Relaxed structures from a DFT study of Br on S's site in MoS2 (R3m)

They can include metastable forms and reference structures, such as a clean host or a free molecule. Learned potentials proposed many of the starting structures, and made any amorphous part.

A periodic cell (BrMo32S63, charge +1), relaxed in r2SCAN+rVV10:
96
Lattice="-12.7017 0 0 -6.3508 -11 0 -6.3508 -3.6667 12.3898" pbc="T T T"
Mo -15.878 -11 0.008
Mo -9.527 -11 0.008
Mo -6.352 -10.999 0.006
Mo -14.293 -8.251 0.012
Mo -11.112 -8.251 0.012
Mo -7.939 -8.249 0.008
Mo -4.764 -8.249 0.008
Mo -12.702 -5.496 0.012
Mo -9.523 -5.497 0.012
Mo -6.352 -5.499 0.01
Mo -3.18 -5.497 0.012
Mo -11.114 -2.749 0.008
Mo -7.939 -2.749 0.01
Mo -4.764 -2.749 0.01
Mo -1.589 -2.749 0.008
Mo -6.352 -0.003 0.012
S -15.879 -9.167 1.563
S -12.702 -9.167 1.563
S -9.525 -9.167 1.563
S -6.351 -9.168 1.562
S -14.29 -6.416 1.564
S -11.114 -6.416 1.564
S -7.938 -6.418 1.565
S -4.765 -6.418 1.565
S -12.702 -3.665 1.563
S -9.527 -3.665 1.565
S -6.351 -3.666 1.565
S -3.176 -3.665 1.565
S -11.116 -0.916 1.562
S -7.94 -0.917 1.565
S -4.762 -0.917 1.565
S -1.587 -0.915 1.562
S -15.881 -10.99 4.642
S -12.702 -10.999 4.637
S -9.521 -10.99 4.642
S -17.458 -8.26 4.641
S -7.945 -8.26 4.642
S -14.288 -8.25 4.636
S -11.116 -8.25 4.636
S -15.876 -5.501 4.636
S -12.702 -5.503 4.636
S -9.527 -5.501 4.636
S -6.35 -5.506 4.642
S -14.278 -2.752 4.641
S -11.124 -2.752 4.642
S -7.943 -2.747 4.643
S -4.758 -2.748 4.642
S -19.052 -11.001 4.71
Mo -22.221 -12.829 6.195
Mo -15.885 -12.829 6.195
Mo -12.702 -12.831 6.193
Mo -17.435 -10.066 6.214
Mo -14.286 -10.082 6.195
Mo -11.119 -10.082 6.195
Mo -7.969 -10.066 6.214
Mo -19.053 -7.343 6.195
Mo -15.875 -7.33 6.194
Mo -12.702 -7.333 6.192
Mo -9.531 -7.331 6.194
Mo -14.291 -4.588 6.194
Mo -11.114 -4.589 6.194
Mo -7.941 -4.584 6.192
Mo -4.762 -4.584 6.193
Mo -12.703 -1.87 6.213
S -12.702 -10.998 7.749
S -14.284 -8.247 7.749
S -11.121 -8.247 7.749
S -15.876 -5.502 7.748
S -12.703 -5.508 7.749
S -9.528 -5.502 7.748
S -6.351 -5.502 7.747
S -7.94 -2.75 7.747
S -4.762 -2.75 7.748
S -15.849 -10.998 7.756
S -9.555 -10.998 7.755
S -17.449 -8.227 7.755
S -7.956 -8.226 7.755
S -14.302 -2.777 7.755
S -11.102 -2.778 7.755
Br -19.053 -11.001 7.997
S -22.229 -12.833 10.845
S -15.876 -12.834 10.845
S -12.701 -12.832 10.844
S -14.288 -10.082 10.846
S -11.115 -10.082 10.846
S -19.052 -7.332 10.845
S -15.875 -7.332 10.846
S -12.701 -7.333 10.846
S -9.528 -7.333 10.846
S -17.464 -4.583 10.844
S -14.289 -4.585 10.846
S -11.114 -4.585 10.846
S -7.939 -4.583 10.843
S -19.052 -12.84 10.855
S -20.646 -10.079 10.855
S -17.458 -10.08 10.854

A periodic cell (BrMo32S63, charge -1, atomic moments summing to 1.8 μB), relaxed in r2SCAN+rVV10:
96
Lattice="-12.7017 0 0 -6.3508 -11 0 -6.3508 -3.6667 12.3898" pbc="T T T"
Mo -19.053 -11.001 0.008
Mo -15.878 -11.001 0.012
Mo -9.526 -11.002 0.012
Mo -17.466 -8.251 0.011
Mo -11.115 -8.25 0.021
Mo -7.939 -8.252 0.011
Mo -14.289 -8.25 0.021
Mo -15.88 -5.499 0.017
Mo -12.702 -5.501 0.021
Mo -9.524 -5.499 0.017
Mo -6.351 -5.499 0.012
Mo -14.29 -2.75 0.012
Mo -11.115 -2.75 0.012
Mo -7.938 -2.752 0.012
Mo -4.764 -2.751 0.012
Mo -6.351 -0.004 0.017
S -15.88 -9.169 1.57
S -12.702 -9.171 1.576
S -9.524 -9.169 1.569
S -6.351 -9.17 1.566
S -14.293 -6.416 1.576
S -11.111 -6.416 1.576
S -7.936 -6.419 1.568
S -4.767 -6.418 1.568
S -12.702 -3.664 1.57
S -9.526 -3.664 1.568
S -6.351 -3.667 1.568
S -3.177 -3.664 1.569
S -11.117 -0.916 1.567
S -7.941 -0.919 1.568
S -4.762 -0.919 1.568
S -1.586 -0.916 1.567
S -15.864 -11.003 4.631
S -12.702 -11.006 4.636
S -9.541 -11.005 4.63
S -14.288 -8.25 4.635
S -11.114 -8.251 4.634
S -17.461 -8.239 4.633
S -7.94 -8.24 4.632
S -15.882 -5.499 4.635
S -12.702 -5.501 4.634
S -9.521 -5.499 4.634
S -6.351 -5.501 4.642
S -14.3 -2.76 4.628
S -11.104 -2.759 4.629
S -7.939 -2.751 4.641
S -4.764 -2.751 4.642
S -19.052 -10.998 4.712
Mo -17.401 -10.05 6.183
Mo -14.284 -10.086 6.19
Mo -11.119 -10.086 6.19
Mo -8.005 -10.054 6.179
Mo -15.874 -7.329 6.189
Mo -12.701 -7.333 6.186
Mo -9.529 -7.33 6.188
Mo -6.349 -7.33 6.198
Mo -14.294 -4.588 6.188
Mo -11.109 -4.588 6.187
Mo -7.936 -4.583 6.194
Mo -4.767 -4.583 6.194
Mo -12.705 -1.903 6.174
Mo -9.523 -1.834 6.198
Mo -6.352 -1.84 6.194
Mo -3.178 -1.835 6.198
S -12.701 -11.002 7.746
S -17.448 -8.232 7.749
S -14.284 -8.247 7.742
S -11.118 -8.248 7.742
S -7.955 -8.236 7.746
S -15.877 -5.5 7.746
S -12.701 -5.504 7.74
S -9.527 -5.5 7.745
S -14.296 -2.772 7.748
S -11.11 -2.772 7.745
S -15.851 -10.998 7.751
S -9.551 -10.999 7.752
S -6.351 -5.499 7.751
S -7.938 -2.752 7.75
S -4.765 -2.752 7.75
Br -19.049 -10.992 8.114
S -22.224 -12.832 10.848
S -15.882 -12.832 10.848
S -12.702 -12.833 10.844
S -14.29 -10.083 10.847
S -11.114 -10.083 10.847
S -19.053 -7.338 10.848
S -15.877 -7.334 10.847
S -12.702 -7.334 10.845
S -9.528 -7.334 10.847
S -17.464 -4.585 10.844
S -14.289 -4.584 10.847
S -11.115 -4.584 10.846
S -7.94 -4.585 10.844
S -19.053 -12.841 10.86
S -20.647 -10.08 10.861
S -17.459 -10.08 10.861

A periodic cell (BrMo32S63, atomic moments summing to 0.9 μB), relaxed in r2SCAN+rVV10:
96
Lattice="-12.7017 0 0 -6.3508 -11 0 -6.3508 -3.6667 12.3898" pbc="T T T"
Mo -19.053 -11 0.007
Mo -15.878 -11.001 0.01
Mo -9.527 -11.001 0.01
Mo -17.466 -8.252 0.01
Mo -14.29 -8.251 0.018
Mo -11.114 -8.252 0.017
Mo -7.938 -8.252 0.01
Mo -12.702 -5.5 0.015
Mo -9.522 -5.498 0.016
Mo -6.351 -5.501 0.011
Mo -3.18 -5.498 0.016
Mo -14.29 -2.751 0.01
Mo -11.115 -2.751 0.01
Mo -7.938 -2.75 0.011
Mo -4.764 -2.75 0.011
Mo -6.351 -0.005 0.015
S -15.88 -9.169 1.567
S -12.702 -9.17 1.571
S -9.524 -9.169 1.566
S -6.351 -9.169 1.564
S -14.292 -6.416 1.57
S -11.112 -6.416 1.57
S -7.936 -6.419 1.567
S -4.766 -6.419 1.567
S -12.702 -3.665 1.566
S -9.526 -3.664 1.566
S -6.351 -3.667 1.566
S -3.177 -3.664 1.566
S -11.117 -0.916 1.564
S -7.941 -0.918 1.567
S -4.761 -0.918 1.567
S -1.586 -0.916 1.565
S -15.881 -10.988 4.647
S -12.703 -10.999 4.636
S -9.525 -10.988 4.646
S -17.461 -8.257 4.643
S -7.945 -8.257 4.642
S -14.29 -8.247 4.634
S -11.114 -8.247 4.634
S -15.884 -5.501 4.628
S -12.702 -5.502 4.626
S -9.52 -5.501 4.629
S -6.351 -5.504 4.64
S -14.307 -2.761 4.616
S -11.098 -2.763 4.614
S -7.939 -2.747 4.637
S -4.764 -2.746 4.637
S -19.053 -10.998 4.71
Mo -12.698 -1.901 6.139
Mo -15.876 -12.829 6.192
Mo -9.528 -12.828 6.193
Mo -17.433 -10.053 6.22
Mo -14.283 -10.077 6.193
Mo -11.122 -10.076 6.193
Mo -7.972 -10.051 6.219
Mo -19.054 -7.337 6.197
Mo -15.874 -7.325 6.191
Mo -12.702 -7.33 6.185
Mo -9.53 -7.325 6.191
Mo -14.295 -4.588 6.178
Mo -11.109 -4.588 6.179
Mo -7.939 -4.582 6.189
Mo -4.763 -4.582 6.189
Mo -6.351 -1.835 6.191
S -12.702 -11 7.747
S -14.284 -8.241 7.746
S -11.121 -8.241 7.746
S -15.875 -5.492 7.743
S -12.702 -5.497 7.735
S -9.529 -5.493 7.744
S -6.351 -5.496 7.746
S -14.286 -2.764 7.731
S -11.115 -2.764 7.734
S -7.939 -2.75 7.746
S -4.764 -2.749 7.746
S -15.846 -10.998 7.751
S -9.559 -10.996 7.75
S -17.449 -8.215 7.757
S -7.956 -8.215 7.757
Br -19.053 -10.926 8.07
S -22.226 -12.833 10.847
S -15.879 -12.833 10.847
S -12.702 -12.833 10.843
S -14.289 -10.083 10.847
S -11.115 -10.083 10.847
S -19.053 -7.336 10.846
S -15.876 -7.334 10.847
S -12.702 -7.333 10.846
S -9.529 -7.334 10.847
S -17.464 -4.585 10.844
S -14.289 -4.584 10.846
S -11.115 -4.584 10.846
S -7.94 -4.585 10.844
S -19.053 -12.84 10.858
S -20.649 -10.081 10.86
S -17.457 -10.081 10.859

A periodic cell (BrMo16S31, charge +1), relaxed in HSE06:
48
Lattice="6.3508 -3.6667 -6.1949 0 7.3333 -6.1949 6.3508 3.6667 6.1949" pbc="T T T"
S 4.781 0.915 -7.735
S 7.925 0.913 -7.735
S 3.183 3.682 -7.736
S 6.352 3.667 -7.663
S 9.521 3.681 -7.736
S 4.754 6.404 -7.735
S 7.95 6.405 -7.736
Mo 3.188 1.838 -6.203
Mo 6.354 1.796 -6.179
Mo 9.518 1.838 -6.203
Mo 4.732 4.6 -6.179
Mo 7.973 4.601 -6.18
Mo 6.352 7.321 -6.203
S 6.353 -1.843 -4.67
S 4.751 0.885 -4.665
S 7.956 0.884 -4.663
S 3.146 3.668 -4.663
S 9.559 3.668 -4.663
S 1.581 6.419 -4.669
S 4.746 6.443 -4.664
S 7.959 6.445 -4.664
S 11.124 6.419 -4.67
Br 6.353 3.664 -4.43
S 3.176 1.831 -1.553
S 9.53 1.832 -1.554
S 6.352 7.335 -1.551
S 6.352 1.823 -1.54
S 4.755 4.59 -1.539
S 7.95 4.591 -1.541
Mo 3.171 0.001 -0.012
Mo 9.536 0.002 -0.012
Mo 1.591 2.738 -0.012
Mo 4.761 2.746 -0.014
Mo 7.945 2.747 -0.014
Mo 11.117 2.739 -0.013
Mo 6.354 5.503 -0.011
Mo 4.773 8.251 -0.011
Mo 7.933 8.252 -0.011
S 3.178 1.832 1.524
S 6.354 1.833 1.521
S 9.529 1.833 1.523
S 4.763 4.583 1.522
S 7.944 4.583 1.522
S 6.353 7.333 1.525
S 4.768 2.75 4.643
S 7.937 2.751 4.644
S 6.353 5.496 4.642
Mo 6.353 3.665 6.179

A periodic cell (BrMo16S31, net moment 1 μB), relaxed in HSE06 with forces of up to 0.11 eV/Å left:
48
Lattice="6.3508 -3.6667 -6.1949 0 7.3333 -6.1949 6.3508 3.6667 6.1949" pbc="T T T"
S 3.181 3.667 -7.735
S 6.353 3.657 -7.668
S 9.525 3.668 -7.735
S 4.761 6.398 -7.74
S 7.947 6.395 -7.738
Mo 6.362 1.749 -6.252
Mo 4.724 4.607 -6.181
Mo 7.981 4.602 -6.178
Mo 6.355 7.316 -6.202
S 6.355 -1.841 -4.69
S 4.767 0.888 -4.688
S 7.948 0.887 -4.683
S 3.142 3.658 -4.67
S 9.566 3.657 -4.669
S 1.583 6.415 -4.678
S 4.749 6.442 -4.662
S 7.961 6.441 -4.663
S 11.126 6.414 -4.679
Br 6.354 3.719 -4.372
S 3.188 1.822 -1.562
S 9.522 1.823 -1.562
S 1.611 4.561 -1.57
S 11.1 4.565 -1.567
S 6.354 7.325 -1.553
S 4.766 10.076 -1.557
S 7.943 10.077 -1.556
S 6.355 1.812 -1.542
S 4.762 4.577 -1.545
S 7.947 4.577 -1.545
Mo 3.177 -0.002 -0.017
Mo 9.534 -0.002 -0.018
Mo 1.601 2.735 -0.027
Mo 4.767 2.739 -0.017
Mo 7.943 2.739 -0.017
Mo 11.111 2.734 -0.028
Mo 3.188 5.496 -0.01
Mo 6.355 5.489 -0.016
Mo 9.521 5.497 -0.01
Mo 4.774 8.246 -0.016
Mo 7.935 8.247 -0.017
S 3.179 1.827 1.517
S 6.355 1.824 1.52
S 9.532 1.827 1.516
S 4.772 4.571 1.523
S 7.938 4.572 1.523
S 6.355 7.326 1.517
S 6.355 5.49 4.634
Mo 6.355 3.659 6.169

A periodic cell (BrMo16S31, charge -1, net moment 2 μB), relaxed in HSE06:
48
Lattice="6.3508 -3.6667 -6.1949 0 7.3333 -6.1949 6.3508 3.6667 6.1949" pbc="T T T"
S 6.352 3.678 -7.66
S 1.591 6.414 -7.745
Mo 6.355 1.761 -6.218
Mo 4.675 4.615 -6.218
Mo 8.031 4.612 -6.218
S 6.353 -1.841 -4.68
S 4.758 0.893 -4.672
S 7.95 0.892 -4.671
S 3.142 3.661 -4.664
S 9.564 3.66 -4.664
S 1.583 6.416 -4.678
S 4.744 6.438 -4.673
S 7.961 6.437 -4.674
S 11.122 6.416 -4.679
Br 6.353 3.672 -4.329
S 3.201 7.322 -1.552
S 6.353 7.323 -1.55
S 9.504 7.321 -1.551
S 4.766 -0.895 -1.544
S 7.938 -0.897 -1.543
S 0.002 1.833 -1.549
S 3.185 1.838 -1.55
S 6.353 1.834 -1.534
S 9.52 1.838 -1.55
S 1.601 4.576 -1.55
S 4.765 4.581 -1.536
S 7.94 4.581 -1.535
S 11.104 4.578 -1.549
S 4.763 10.081 -1.55
Mo 3.171 0.009 -0.013
Mo 6.352 0.021 0.006
Mo 9.535 0.009 -0.014
Mo 1.595 2.743 -0.014
Mo 11.111 2.742 -0.014
Mo 4.77 2.752 -0.004
Mo 7.937 2.752 -0.004
Mo 3.193 5.491 0
Mo 6.353 5.494 -0.005
Mo 9.513 5.491 0
Mo 4.777 8.244 -0.014
Mo 7.928 8.244 -0.014
S 3.178 1.834 1.526
S 6.353 1.841 1.537
S 9.529 1.834 1.526
S 4.772 4.579 1.536
S 7.934 4.579 1.536
S 6.353 7.331 1.525
Mo 6.353 3.663 6.174

A periodic cell (BrMo16S31, charge -3), relaxed in HSE06 with forces of up to 0.14 eV/Å left:
48
Lattice="6.3508 -3.6667 -6.1949 0 7.3333 -6.1949 6.3508 3.6667 6.1949" pbc="T T T"
S 4.752 0.931 -7.718
S 4.758 6.427 -7.722
S 7.909 6.414 -7.703
S 11.094 6.402 -7.738
S 6.329 3.718 -7.612
Mo 4.77 -0.919 -6.202
Mo 6.391 1.777 -6.201
Mo 9.52 1.843 -6.194
Mo 11.071 4.549 -6.199
Mo 4.533 4.572 -6.22
Mo 8.11 4.553 -6.185
Mo 9.523 7.329 -6.198
Mo 12.681 7.321 -6.212
S 6.342 -1.852 -4.675
S 4.752 0.908 -4.686
S 7.947 0.883 -4.655
S 1.565 6.404 -4.68
S 4.722 6.42 -4.684
S 7.945 6.428 -4.68
S 11.107 6.403 -4.67
S 3.093 3.634 -4.606
S 9.581 3.623 -4.598
Br 6.363 3.701 -4.381
S 3.2 7.305 -1.588
S 9.448 7.303 -1.598
S 3.174 1.827 -1.541
S 6.338 1.824 -1.539
S 9.512 1.832 -1.535
S 12.691 1.821 -1.542
S 1.586 4.568 -1.55
S 4.744 4.575 -1.53
S 7.925 4.568 -1.535
S 6.326 7.316 -1.532
S 7.92 10.07 -1.543
Mo 3.163 -0.004 -0.011
Mo 6.327 0.036 0.016
Mo 1.577 2.74 -0.009
Mo 4.779 2.747 -0.002
Mo 7.899 2.746 -0.002
Mo 6.341 5.466 -0.002
Mo 9.474 5.526 -0.003
Mo 7.941 8.211 -0.008
S 3.17 1.825 1.527
S 9.519 1.834 1.527
S 4.749 4.574 1.533
S 7.924 4.572 1.536
S 6.332 7.317 1.519
S 6.338 1.841 1.552

A periodic cell (BrMo16S31, charge -1), relaxed in HSE06:
48
Lattice="6.3508 -3.6667 -6.1949 0 7.3333 -6.1949 6.3508 3.6667 6.1949" pbc="T T T"
S 6.344 -1.827 -7.738
S 4.761 0.922 -7.723
S 7.906 0.926 -7.7
S 3.184 3.668 -7.714
S 6.327 3.66 -7.669
S 1.588 6.411 -7.735
S 4.75 6.392 -7.709
Mo 8.021 4.612 -6.363
Mo 7.924 -0.924 -6.187
Mo 3.163 7.326 -6.187
Mo 6.342 7.329 -6.194
Mo 6.299 1.809 -6.14
Mo 4.727 4.575 -6.135
S 6.335 -1.849 -4.662
S 7.946 0.903 -4.66
S 9.501 3.69 -4.706
S 1.561 6.409 -4.665
S 7.945 6.365 -4.714
S 11.099 6.407 -4.701
S 4.717 0.864 -4.635
S 3.113 3.655 -4.645
S 4.751 6.437 -4.647
Br 6.133 3.539 -4.208
S 7.927 -0.869 -1.593
S 9.515 1.848 -1.557
S 3.224 7.294 -1.596
S 6.36 7.313 -1.557
S 3.172 1.832 -1.526
S 6.339 1.82 -1.524
S 4.754 4.574 -1.528
S 7.938 4.579 -1.528
Mo 9.519 0.006 -0.039
Mo 4.763 2.747 0.009
Mo 7.93 2.741 0
Mo 11.099 2.738 -0.004
Mo 3.185 5.495 -0.004
Mo 6.344 5.492 0.002
Mo 9.516 5.489 0.014
Mo 4.771 8.241 -0.04
Mo 7.916 8.238 -0.007
S 3.168 1.83 1.541
S 6.351 1.819 1.541
S 9.515 1.811 1.527
S 4.756 4.586 1.544
S 7.924 4.57 1.542
S 6.321 7.329 1.529
S 4.763 2.753 4.625
Mo 6.343 3.665 6.175

A periodic cell (BrMo16S31, charge -1, net moment 2 μB), relaxed in HSE06 with forces of up to 0.14 eV/Å left:
48
Lattice="6.3508 -3.6667 -6.1949 0 7.3333 -6.1949 6.3508 3.6667 6.1949" pbc="T T T"
S 7.928 0.893 -7.734
S 6.331 3.657 -7.661
S 11.101 6.409 -7.746
Mo 8.005 4.624 -6.252
Mo 6.353 1.75 -6.195
Mo 9.515 1.811 -6.186
Mo 4.695 4.633 -6.202
Mo 6.335 7.341 -6.18
S 6.338 -1.858 -4.668
S 4.743 0.872 -4.664
S 3.133 3.666 -4.672
S 9.527 3.667 -4.68
S 1.564 6.407 -4.671
S 7.947 6.422 -4.675
S 11.099 6.402 -4.687
S 7.941 0.881 -4.648
S 4.737 6.439 -4.649
Br 6.271 3.616 -4.29
S 7.916 -0.882 -1.564
S 3.188 7.299 -1.564
S 6.347 7.315 -1.551
S 4.744 -0.903 -1.537
S 3.17 1.83 -1.532
S 6.336 1.826 -1.519
S 9.508 1.84 -1.547
S 12.696 1.824 -1.54
S 4.745 4.573 -1.519
S 7.929 4.574 -1.531
S 11.097 4.57 -1.535
S 9.507 7.318 -1.533
S 7.933 10.078 -1.543
Mo 3.16 0.001 0.002
Mo 9.51 0.004 -0.022
Mo 1.582 2.734 0.002
Mo 4.755 2.744 0.011
Mo 7.923 2.748 0.002
Mo 11.1 2.734 -0.007
Mo 6.344 5.488 0.001
Mo 9.505 5.476 0.006
Mo 4.76 8.228 -0.025
Mo 7.915 8.24 -0.012
Mo 6.339 10.987 -0.016
S 3.161 1.825 1.543
S 6.344 1.833 1.546
S 9.516 1.82 1.527
S 4.757 4.577 1.544
S 7.922 4.574 1.542
S 6.335 7.331 1.525

A periodic cell (BrMo16S31, charge +1), relaxed in DD-RSH-CAM:
48
Lattice="6.3508 -3.6667 -6.1949 0 7.3333 -6.1949 6.3508 3.6667 6.1949" pbc="T T T"
S 4.781 0.915 -7.735
S 7.925 0.913 -7.735
S 3.183 3.682 -7.736
S 6.352 3.667 -7.663
S 9.521 3.681 -7.735
S 4.754 6.405 -7.735
S 7.95 6.405 -7.735
Mo 3.188 1.838 -6.203
Mo 6.354 1.796 -6.179
Mo 9.518 1.838 -6.203
Mo 4.732 4.6 -6.179
Mo 7.973 4.601 -6.18
Mo 6.352 7.321 -6.203
S 6.353 -1.843 -4.67
S 4.751 0.885 -4.666
S 7.956 0.884 -4.664
S 3.146 3.668 -4.663
S 9.559 3.668 -4.663
S 1.581 6.419 -4.67
S 4.746 6.443 -4.664
S 7.959 6.445 -4.665
S 11.124 6.419 -4.67
Br 6.353 3.664 -4.43
S 3.176 1.831 -1.553
S 9.53 1.832 -1.554
S 6.352 7.335 -1.55
S 6.352 1.823 -1.54
S 4.755 4.59 -1.539
S 7.95 4.591 -1.54
Mo 3.171 0.001 -0.012
Mo 9.536 0.002 -0.012
Mo 1.591 2.738 -0.012
Mo 4.761 2.746 -0.014
Mo 7.946 2.747 -0.014
Mo 11.117 2.739 -0.013
Mo 6.354 5.503 -0.011
Mo 4.773 8.251 -0.011
Mo 7.933 8.252 -0.011
S 3.178 1.832 1.524
S 6.354 1.833 1.52
S 9.529 1.833 1.523
S 4.763 4.583 1.522
S 7.944 4.583 1.521
S 6.353 7.333 1.525
S 4.768 2.75 4.644
S 7.937 2.751 4.644
S 6.353 5.496 4.642
Mo 6.353 3.665 6.179

A periodic cell (BrMo16S31, net moment 1 μB), relaxed in DD-RSH-CAM with forces of up to 0.10 eV/Å left:
48
Lattice="6.3508 -3.6667 -6.1949 0 7.3333 -6.1949 6.3508 3.6667 6.1949" pbc="T T T"
S 3.181 3.668 -7.735
S 6.353 3.657 -7.666
S 9.525 3.669 -7.734
S 4.76 6.398 -7.74
S 7.948 6.395 -7.738
Mo 6.362 1.749 -6.251
Mo 4.724 4.607 -6.181
Mo 7.982 4.602 -6.178
Mo 6.355 7.315 -6.202
S 6.355 -1.841 -4.69
S 4.766 0.888 -4.688
S 7.949 0.887 -4.684
S 3.142 3.659 -4.67
S 9.567 3.658 -4.669
S 1.583 6.415 -4.679
S 4.749 6.442 -4.662
S 7.962 6.441 -4.664
S 11.127 6.415 -4.679
Br 6.354 3.718 -4.372
S 3.188 1.822 -1.561
S 9.522 1.823 -1.561
S 1.611 4.561 -1.57
S 11.1 4.565 -1.567
S 6.354 7.325 -1.554
S 4.766 10.077 -1.556
S 7.943 10.077 -1.556
S 6.355 1.812 -1.542
S 4.762 4.577 -1.544
S 7.947 4.577 -1.544
Mo 3.176 -0.002 -0.017
Mo 9.534 -0.003 -0.018
Mo 1.601 2.735 -0.027
Mo 4.768 2.738 -0.017
Mo 7.943 2.739 -0.017
Mo 11.112 2.734 -0.028
Mo 3.188 5.496 -0.01
Mo 6.355 5.489 -0.016
Mo 9.521 5.497 -0.01
Mo 4.774 8.246 -0.017
Mo 7.935 8.248 -0.017
S 3.179 1.827 1.517
S 6.355 1.823 1.519
S 9.532 1.827 1.516
S 4.772 4.571 1.523
S 7.938 4.572 1.522
S 6.355 7.326 1.517
S 6.355 5.491 4.634
Mo 6.355 3.66 6.169

A periodic cell (BrMo16S31, charge -1, net moment 2 μB), relaxed in DD-RSH-CAM:
48
Lattice="6.3508 -3.6667 -6.1949 0 7.3333 -6.1949 6.3508 3.6667 6.1949" pbc="T T T"
S 6.352 3.678 -7.659
S 1.591 6.414 -7.744
Mo 6.355 1.762 -6.218
Mo 4.675 4.615 -6.218
Mo 8.031 4.613 -6.218
S 6.353 -1.841 -4.68
S 4.758 0.892 -4.673
S 7.95 0.892 -4.671
S 3.142 3.66 -4.665
S 9.564 3.659 -4.664
S 1.583 6.416 -4.679
S 4.744 6.438 -4.673
S 7.961 6.437 -4.674
S 11.122 6.416 -4.679
Br 6.353 3.672 -4.328
S 3.201 7.322 -1.551
S 9.504 7.321 -1.551
S 4.766 -0.895 -1.544
S 7.938 -0.896 -1.543
S 0.002 1.833 -1.548
S 3.185 1.838 -1.55
S 6.353 1.834 -1.534
S 9.52 1.838 -1.55
S 1.601 4.576 -1.55
S 4.765 4.58 -1.535
S 7.94 4.58 -1.535
S 11.104 4.577 -1.549
S 6.353 7.323 -1.55
S 4.763 10.081 -1.55
Mo 3.171 0.009 -0.013
Mo 6.352 0.02 0.005
Mo 9.535 0.009 -0.014
Mo 1.595 2.742 -0.014
Mo 11.112 2.742 -0.014
Mo 4.77 2.751 -0.005
Mo 7.936 2.752 -0.004
Mo 3.192 5.491 -0.001
Mo 6.353 5.493 -0.004
Mo 9.514 5.491 0
Mo 4.778 8.244 -0.014
Mo 7.928 8.244 -0.014
S 3.178 1.834 1.526
S 6.353 1.841 1.536
S 9.529 1.834 1.526
S 4.771 4.579 1.536
S 7.935 4.579 1.536
S 6.353 7.331 1.525
Mo 6.353 3.663 6.174

A periodic cell (BrMo16S31, charge -3), relaxed in DD-RSH-CAM with forces of up to 0.18 eV/Å left:
48
Lattice="6.3508 -3.6667 -6.1949 0 7.3333 -6.1949 6.3508 3.6667 6.1949" pbc="T T T"
S 4.753 0.924 -7.724
S 7.93 0.906 -7.742
S 7.911 6.416 -7.712
S 11.096 6.402 -7.74
S 6.332 3.706 -7.622
Mo 4.775 -0.923 -6.203
Mo 7.911 -0.925 -6.203
Mo 6.373 1.776 -6.194
Mo 9.514 1.846 -6.195
Mo 4.567 4.582 -6.227
Mo 8.09 4.561 -6.199
Mo 11.073 4.555 -6.2
Mo 3.159 7.326 -6.204
Mo 9.523 7.324 -6.201
S 6.339 -1.854 -4.67
S 4.748 0.9 -4.677
S 7.942 0.886 -4.655
S 1.565 6.405 -4.679
S 4.722 6.417 -4.683
S 7.947 6.421 -4.683
S 11.107 6.404 -4.673
S 3.114 3.641 -4.618
S 9.565 3.632 -4.608
Br 6.354 3.672 -4.332
S 12.689 1.819 -1.55
S 3.195 7.312 -1.583
S 9.464 7.308 -1.589
S 4.754 -0.905 -1.533
S 3.173 1.833 -1.534
S 6.338 1.818 -1.547
S 9.508 1.832 -1.533
S 4.744 4.577 -1.528
S 7.929 4.57 -1.532
S 6.33 7.321 -1.531
S 7.921 10.07 -1.546
Mo 6.327 0.03 0.015
Mo 4.793 2.744 -0.001
Mo 7.888 2.742 -0.002
Mo 6.343 5.471 0.001
Mo 9.491 5.519 -0.002
Mo 7.945 8.219 -0.008
S 3.168 1.83 1.523
S 9.515 1.833 1.523
S 4.746 4.579 1.533
S 7.929 4.574 1.536
S 6.336 7.322 1.522
S 6.338 1.83 1.559
Mo 6.332 3.656 6.176

A periodic cell (BrMo16S31, charge -1), relaxed in DD-RSH-CAM:
48
Lattice="6.3508 -3.6667 -6.1949 0 7.3333 -6.1949 6.3508 3.6667 6.1949" pbc="T T T"
S 6.343 -1.828 -7.739
S 4.762 0.922 -7.724
S 7.905 0.925 -7.701
S 3.185 3.67 -7.714
S 6.326 3.66 -7.667
S 1.588 6.411 -7.735
S 4.75 6.392 -7.711
Mo 8.018 4.612 -6.358
Mo 7.923 -0.925 -6.188
Mo 3.164 7.326 -6.187
Mo 6.341 7.328 -6.194
Mo 6.3 1.808 -6.14
Mo 4.728 4.576 -6.135
S 6.335 -1.85 -4.661
S 7.946 0.901 -4.661
S 9.502 3.69 -4.705
S 1.561 6.409 -4.666
S 7.945 6.367 -4.714
S 11.1 6.406 -4.701
S 4.718 0.865 -4.635
S 3.115 3.656 -4.646
S 4.75 6.438 -4.647
Br 6.137 3.541 -4.208
S 7.927 -0.87 -1.591
S 9.515 1.847 -1.557
S 3.221 7.296 -1.594
S 6.36 7.313 -1.557
S 3.172 1.832 -1.526
S 6.338 1.819 -1.525
S 4.753 4.574 -1.528
S 7.938 4.58 -1.526
Mo 9.52 0.005 -0.038
Mo 4.764 2.747 0.009
Mo 7.93 2.741 0
Mo 11.1 2.738 -0.005
Mo 3.184 5.495 -0.003
Mo 6.342 5.491 0.002
Mo 9.519 5.49 0.013
Mo 4.771 8.241 -0.04
Mo 7.916 8.238 -0.007
S 3.168 1.831 1.54
S 6.351 1.818 1.541
S 9.515 1.812 1.526
S 4.755 4.587 1.544
S 7.925 4.571 1.54
S 6.32 7.329 1.53
S 4.763 2.752 4.625
Mo 6.342 3.664 6.175
